Simulation summary

| Formula | Symmetry | Case | Method | Average volume per atom [Å^3/atom] | lab value |
|---|---|---|---|---|---|
| ZnGa2Se4 | C2 | - | PBE+D3(BJ) | 24.2 | - |
| B1 lithium chloride | - | - | MACE-MPA-0 (machine-learned potential) | 17.4 | volume = 17.00 Å³/atom (diffraction) |
| Cd₄Zn₂S₃Se₃ | P3m1 | - | PBE | 25.9 | - |
| selenium(IV) oxide | P4₁2₁2 | - | optB88-vdW | 14.7 | SeO2 (P42/mbc): volume = 14.75 Å³/atom (286 K, diffraction) |
| zinc-blende GaSb | F-43m | - | SevenNet-l3i5 (machine-learned potential) | 29.3 | - |
| GeSi₂ | P-3m1 | (0001)-plane biaxial strain: -2.4% | PET-MAD-S 1.6 (machine-learned potential) | 20.2 | - |
| VSnS3Se | P3m1 | - | PBE+D3(BJ) | 20.5 | - |
| VTaN₂ | P-3m1 | - | LDA | 9.4 | - |